DFT results

formula & symmetry & case & lab value & method & remark & result \\
\hline
BiAgBaS₃ & P2₁/m, No. 11 & - & - & SCAN+rVV10 & doubtful: it includes the strain energy of another functional's geometry & ΔH$_{f}$ -1.03 eV per atom \\
rhombohedral BeCd$_{2}$ZnTe$_{4}$ & R3m, no. 160 & - & - & r²SCAN & - & static dielectric constant ε$_{0}$ 10.5 \\
tetragonal LaAuIn$_{5}$ & P4/mmm, no. 123 & - & - & SevenNet-l3i5 (machine-learned potential) & without LO-TO splitting & highest Γ-point phonon frequency 112 cm-1 \\
CaO2 & C2/c & +2% uniaxial strain along [010] & - & HSE & - & calculated band gap E$_{g}$ 5.31 eV \\
In2O3 & R3m & - & In2O3 (Ia-3): formation enthalpy -930.9 kJ/mol (298 K) & LAK & - & ΔH$_{f}$ -1.93 eV per atom \\
LaAu2Si2 & I4/mmm & - & - & HSEsol & - & lowest zone-centre optic mode frequency (negative when imaginary) 66.99 cm-1 \\
Heusler TaCo$_{2}$Ga & - & -3.6% (001) biaxial strain, out-of-plane dimension fixed & - & r²SCAN & - & average nearest-neighbor distance 2.499 Å; shortest center-to-vertex distance in the Ta coordination polyhedron 2.499 Å; d$_{max}$ from Ta to its first coordination shell 2.499 Å \\
fluorite-type NiSi$_{2}$ & - & biaxially strained by +1.5% in the (110) plane & - & optPBE-vdW & without LO-TO splitting & highest Γ-point phonon frequency 305 cm-1 \\
rhombohedral ScAs$_{3}$Te$_{6}$ & R3m, no. 160 & - & - & rVV10 & - & C13 25.43 GPa; C33 48.85 GPa; C44 24.54 GPa; polycrystalline Poisson's ratio ν (Hill average) 0.257 \\
orthorhombic Ca$_{2}$FeO$_{3}$ & Immm, no. 71 & - & - & r2SCAN+SOC & - & D(E) averaged from about 0.2 eV below to about 0.2 eV above E$_{F}$ 0.253 states/eV per atom; largest single-atom μ$_{orb}$ (magnitude) 0.041 μB \\
Cu2Si & P4/nmm & - & - & PET-OMat-S (machine-learned potential) & - & incompressibility 124 GPa \\
rhombohedral Mg$_{2}$Cd$_{5}$Se$_{2}$Te$_{5}$ & R3m, no. 160 & - & - & SevenNet-0 (machine-learned potential) & - & ΔH$_{f}$ -0.66 eV per atom \\
orthorhombic SrCaAg$_{2}$ & Amm2, no. 38 & - & - & GGA-PBEsol & - & ρ(300 K) 12.1 uOhm cm \\
tetragonal AlB$_{2}$P$_{2}$As & I$\bar{4}$m2, no. 119 & biaxially strained by +2% in the (001) plane & - & GGA-PBEsol & - & calculated minimum vertical band gap 0.514 eV \\
cubic PtAg$_{3}$ & Pm$\bar{3}$m, no. 221 & under 2 GPa pressure & - & LDA & doubtful & D(E) averaged from about 0.2 eV below to about 0.2 eV above E$_{F}$ 0.303 states/eV per atom \\
monoclinic Cu$_{2}$CdSiS$_{2}$Te$_{2}$ & C2, no. 5 & - & - & HSE & - & volume 23.5 Å^3/atom \\
cubic TaC & - & biaxially strained by +1.6% in the (110) plane & unstrained TaC (Fm-3m): plasma energy 7.9 eV (fit to optical phase data) & GGA-PBEsol & - & D(E) averaged from about 0.2 eV below to about 0.2 eV above E$_{F}$ 0.318 states/eV per atom; mean Fermi speed 9.350 10⁵ m/s; direction-averaged Drude plasma frequency 8.156 eV; (ρλ)_avg over directions 7.076 10⁻¹⁶ Ω m²; half-trace of the in-plane stress tensor (compression negative) 10.37 GPa \\
orthorhombic GaAl$_{3}$P$_{3}$N & Pmm2, no. 25 & - & - & r²SCAN & - & mass per unit volume 3.080 g/cm³; average nearest-neighbor distance 2.214 Å; lattice parameter a 3.696 Å; cell parameter along the b axis 3.699 Å; c lattice constant 10.16 Å; average distance from the N site to its 4 nearest neighbors 2.031 Å \\
Ga2Al2N3Sb & Cmm2 & - & - & GGA-PBEsol & - & Debye temperature from elastic constants 388.7 K \\
tetragonal La$_{2}$GeMoO$_{8}$ & I$\bar{4}$, no. 82 & - & - & r²SCAN & - & ΔH$_{f}$ -2.87 eV per atom \\
trigonal Mg$_{2}$SiO$_{4}$ & P$\bar{3}$m1, no. 164 & biaxially strained by +1% in the (0001) plane & unstrained Mg2SiO4 (forsterite, olivine, Pnma): band gap 8.8 eV (approximate) & r²SCAN & - & calculated minimum vertical band gap 5.524 eV \\
trigonal ZrPt$_{2}$Se$_{6}$ & P$\bar{3}$m1, no. 164 & under 8 GPa pressure & - & GFN1-xTB (tight binding) & - & calculated band gap E$_{g}$ 0.00 eV \\
Sr2Au2HfSe5 & C2/m & - & - & HSE & - & calculated band gap E$_{g}$ 0.77 eV \\
hexagonal TiSTe & P$\bar{6}$m2, no. 187 & - & - & LDA & - & magnetic moment per atom 0.00 μ_B/atom \\
tetragonal Mn$_{3}$PtAs & P$\bar{4}$m2, no. 115 & - & - & PBEsol+DMFT & - & largest persistent d-electron local moment in the paramagnet 3.605 μB; largest instantaneous d-electron local moment 3.761 μB \\
NiAlGe & F-43m & - & - & HSEsol & - & calculated band gap E$_{g}$ 0.00 eV \\
rhombohedral TiSnPtS$_{6}$ & R3, no. 146 & biaxially strained by -1.2% in the (0001) plane & - & HSE06+D3(BJ) & without LO-TO splitting & highest Γ-point phonon frequency 364 cm-1 \\
orthorhombic Zn$_{2}$SnO$_{4}$ & Imma, no. 74 & - & - & HSE & - & volume 11.7 Å^3/atom \\
cubic LiRh$_{2}$Al & Fm$\bar{3}$m, no. 225 & lattice parameters set to MnRh$_{2}$Al values & - & r²SCAN & without LO-TO splitting & highest Γ-point phonon frequency 416 cm-1 \\
rhombohedral InGa$_{4}$P$_{4}$Sb & R3m, no. 160 & - & - & r²SCAN & doubtful & c-axis lattice thermal conductivity at room temperature 13.67 W/(m·K) \\
ZrTiTe4 & P2/m & - & - & PBEsol+DMFT & - & largest persistent d-electron local moment in the paramagnet 0.120 μB; largest instantaneous d-electron local moment 1.535 μB; effective mass enhancement 1.099 \\
trigonal Co$_{5}$IrNi$_{3}$ & P31m, no. 157 & - & - & LDA & - & calculated band gap E$_{g}$ 0.00 eV \\